First-principles data

cubic Ga1 Nb6 Ni1 [Pm-3, cubic]
functional: SevenNet-0 (machine-learned potential)
remark: without LO-TO splitting
highest phonon wavenumber at q = 0 (without LO–TO splitting): 202 cm^-1

Sr2AuGa [Amm2]
functional: PBEsol
remark: without LO-TO splitting
highest phonon wavenumber at q = 0 (without LO–TO splitting): 165 cm^-1

orthorhombic Si1 Sn3 Sr4 [Pmm2, orthorhombic]
functional: PET-MAD-S 1.6 (machine-learned potential)
remark: without LO-TO splitting
highest phonon wavenumber at q = 0 (without LO–TO splitting): 240 cm^-1

trigonal Co2 Ni1 [P-3m1, trigonal]
functional: MACE-MPA-0 (machine-learned potential)
remark: without LO-TO splitting
highest phonon wavenumber at q = 0 (without LO–TO splitting): 237 cm^-1

tetragonal Ni1 Pd1 Sb2 Yb2 [P-4m2, tetragonal]
functional: PBEsol
remark: without LO-TO splitting
highest phonon wavenumber at q = 0 (without LO–TO splitting): 158 cm^-1

trigonal S7 Sn4 Te1 [P3m1, trigonal]
functional: r2SCAN+D3(BJ)
remark: without LO-TO splitting
highest phonon wavenumber at q = 0 (without LO–TO splitting): 329 cm^-1

Ga2SeS [R3m], +1% biaxial strain in the (0001) plane
functional: PET-OMat-S+D3(BJ) (machine-learned potential)
remark: without LO-TO splitting
highest phonon wavenumber at q = 0 (without LO–TO splitting): 321 cm^-1
measured: unstrained GaSe0.5S0.5 (alloy, layered hexagonal, P63/mmc): highest zone-centre phonon = 340 cm⁻¹ (Raman spectroscopy)

tetragonal Ni1 P2 U1 [P4/nmm, tetragonal]
functional: PET-OMat-S (machine-learned potential)
remark: without LO-TO splitting
highest phonon wavenumber at q = 0 (without LO–TO splitting): 354 cm^-1